Computed values

- zinc-blende CuI: r2SCAN+rVV10 average volume per atom 26.7 Å^3/atom; vs lab value: volume = 29.08 Å³/atom (diffraction)
- orthorhombic Na4Cu2O3 in Cmcm, orthorhombic: r2SCAN+U average volume per atom 13.4 Å^3/atom
- Pd5Au2O8 in P21/c, (110) surface: PBEsol surface energy per unit area 1.01 J m⁻²
- ziesite (Cu2V2O7): r2SCAN+U average volume per atom 13.3 Å^3/atom; vs lab value: volume = 13.30 Å³/atom (diffraction)
- monoclinic LiCaCuSiS4 in P21/c, monoclinic: r²SCAN E_f -1.27 eV per atom
- monoclinic NaCaTiTaO6 in Pc, monoclinic: r²SCAN bulk modulus 161 GPa
- TeO2 in Fdd2: HSE06 ε(0) 15.9; vs lab value: TeO2 (paratellurite, P41212): static permittivity = 23.44 (single crystal, 300 K)
- AgCdBeInTe4 in I-4: G0W0 from r2SCAN (with r2SCAN's spin-orbit coupling added) calculated minimum direct band gap (G0W0+SOC) 1.18 eV, calculated minimum direct gap minus fundamental gap from G0W0 with spin-orbit coupling 0.00 eV